DFT results

According to r2SCAN meta-GGA, HfNb$_{2}$O$_{5}$ [P-1, no. 2] has an average volume per atom of 13.7 Å3/atom.
At the GGA-PBEsol level, Ge$_{3}$In$_{5}$ [P-3m1, no. 164] shows an average volume per atom of 25.6 Å3/atom.
Measurements on Ba2YBiO6 (Fm-3m) find a volume of 15.73 Å³/atom (diffraction). At the r2SCAN+rVV10 level, Ba2YBiO6 [R-3] shows an average volume per atom of 15.7 Å3/atom.
At the r2SCAN+U level, F$_{4}$FeLi$_{2}$ [I4$_{1}$/amd, no. 141] shows an average volume per atom of 10.3 Å3/atom.
Measurements on MnO (Fm-3m) find a volume of 10.97 Å³/atom (diffraction). According to r2SCAN+U, MnO (manganese(II) oxide) [P-6m2, no. 187] has an average volume per atom of 17.2 Å3/atom.
According to r2SCAN meta-GGA, Ti2Si5 [I4/mmm] has an average volume per atom of 15.6 Å3/atom.
When NiSe (P63/mmc) is measured, the volume is 15.51 Å³/atom (diffraction). At the r2SCAN+rVV10 level, NiSe [F-43m] shows an average volume per atom of 18.2 Å3/atom.
According to r2SCAN meta-GGA, Ga$_{2}$Ge [Pmma, no. 51] has an average volume per atom of 20.0 Å3/atom.